Simulation summary

Within rev-vdW-DF2, C6H16Cu2N2O12 (space group P-1) is found to have an atomic volume of 9.3 A^3/atom. In experiments on it, the volume is 9.22 Å³/atom (293 K, diffraction).